Calculations on a 2D form of ZnSn₃O₄ (I4mm) (3-layer) with B3LYP yield a calculated VBM–CBM gap of 2.58 eV.
Calculations on GeSi₂N₄ (P2₁/m) with DFT-PBEsol yield a calculated VBM–CBM gap of 3.46 eV.
With DFT-r2SCAN, we obtain for Cu(311) surface (Fm3̄m) (10.7-Å-thick slab) a calculated VBM–CBM gap of 0.00 eV. When bulk Cu (Fm-3m) is measured, the band gap is 0 eV (a metal, no gap).
Calculations on NaHS(010) surface (P2₁/m) (9.0-Å-thick slab) with DFT-HSE06 yield a calculated VBM–CBM gap of 4.21 eV.